Calculated properties

In experiments on InSb (F-43m), the shear modulus is 22.1 GPa (isotropic average of measured elastic constants), the Young's modulus is 61.9 GPa (zincblende, isotropic polycrystal average), the Poisson's ratio is 0.298 (isotropic average of measured elastic constants), the C11 is 66.69 GPa (zincblende) and the C12 is 36.5 GPa (single crystal, 298 K, adiabatic). According to vdW-DF3-opt2, indium antimonide has a shear modulus of a randomly oriented polycrystal of 19.3 GPa, an isotropic modulus of elasticity E of 49.8 GPa, an aggregate Poisson's ratio of 0.290, a single-crystal elastic constant C11 of 56.4 GPa, a single-crystal elastic constant C12 of 31.0 GPa and a single-crystal elastic constant C13 of 31.0 GPa.

In experiments on Gd (P63/mmc), the shear modulus is 22.2 GPa (hcp), the Young's modulus is 54.8 GPa (α (hcp), 300 K), the Poisson's ratio is 0.259 (polycrystal, 295 K), the C11 is 66.7 GPa (α, hcp, single crystal, 298 K, adiabatic), the C12 is 24.99 GPa (hexagonal, single crystal, 298 K) and the C13 is 21.32 GPa (hexagonal, single crystal, 298 K). At the vdW-DF-cx level, hcp gadolinium shows a shear modulus of a randomly oriented polycrystal of 23.8 GPa, an isotropic modulus of elasticity E of 59.0 GPa, an aggregate Poisson's ratio of 0.238, a single-crystal elastic constant C11 of 73.8 GPa, a single-crystal elastic constant C12 of 25.3 GPa and a single-crystal elastic constant C13 of 16.2 GPa.

Measurements on B4C (R-3m) find a shear modulus of 186 GPa (300 K), a Young's modulus of 457 GPa (polycrystal, 295 K, ultrasonic pulse-echo overlap) and a Poisson's ratio of 0.18 (ceramic, hot-pressed, 99.5% dense). At the r2SCAN+rVV10 level, B4C [Cm] shows a shear modulus of a randomly oriented polycrystal of 212 GPa, an isotropic modulus of elasticity E of 494 GPa and an aggregate Poisson's ratio of 0.168.

At the PBE+D3 level, hexagonal rhenium tetraboride [P63/mmc, #194] shows a shear modulus of a randomly oriented polycrystal of 236 GPa, an isotropic modulus of elasticity E of 570 GPa, an aggregate Poisson's ratio of 0.207, a single-crystal elastic constant C11 of 597 GPa, a single-crystal elastic constant C12 of 133 GPa and a single-crystal elastic constant C13 of 123 GPa.

As measured, La2Zr2O7 (Fd-3m) has a shear modulus of 94.2 GPa (pyrochlore, ceramic, 298 K, fully dense value, ultrasonic pulse-echo), a Young's modulus of 236.2 GPa (polycrystal, 95.5% dense, pulse-echo) and a Poisson's ratio of 0.268 (pyrochlore, 298 K, ultrasonic pulse-echo). According to revTPSS, pyrochlore-type lanthanum zirconate has a shear modulus of a randomly oriented polycrystal of 86.0 GPa, an isotropic modulus of elasticity E of 220 GPa, an aggregate Poisson's ratio of 0.276, a single-crystal elastic constant C11 of 271 GPa, a single-crystal elastic constant C12 of 110 GPa and a single-crystal elastic constant C13 of 110 GPa.

When SrClF (P4/nmm) is measured, the C11 is 93.8 GPa (ultrasonic and Brillouin scattering) and the C12 is 29.6 GPa (ultrasonic and Brillouin scattering). According to vdW-DF-cx, matlockite-type SrClF [P4/nmm] has a shear modulus of a randomly oriented polycrystal of 27.7 GPa, an isotropic modulus of elasticity E of 70.9 GPa, an aggregate Poisson's ratio of 0.280, a single-crystal elastic constant C11 of 92.1 GPa, a single-crystal elastic constant C12 of 28.6 GPa and a single-crystal elastic constant C13 of 40.9 GPa.

At the BLYP level, Pb4FeSb6S14 [P21/c] (remark: it relaxed far from the starting structure) shows a shear modulus of a randomly oriented polycrystal of 7.01 GPa, an isotropic modulus of elasticity E of 17.2 GPa, an aggregate Poisson's ratio of 0.225, a single-crystal elastic constant C11 of 19.5 GPa, a single-crystal elastic constant C12 of 6.1 GPa and a single-crystal elastic constant C13 of 10.4 GPa.

At the HSE06+D3 level, rhombohedral potassium magnesium carbonate [R-3m, #166] shows a shear modulus of a randomly oriented polycrystal of 29.2 GPa, an isotropic modulus of elasticity E of 76.4 GPa, an aggregate Poisson's ratio of 0.310, a single-crystal elastic constant C11 of 187 GPa, a single-crystal elastic constant C12 of 58.2 GPa and a single-crystal elastic constant C13 of 32.5 GPa.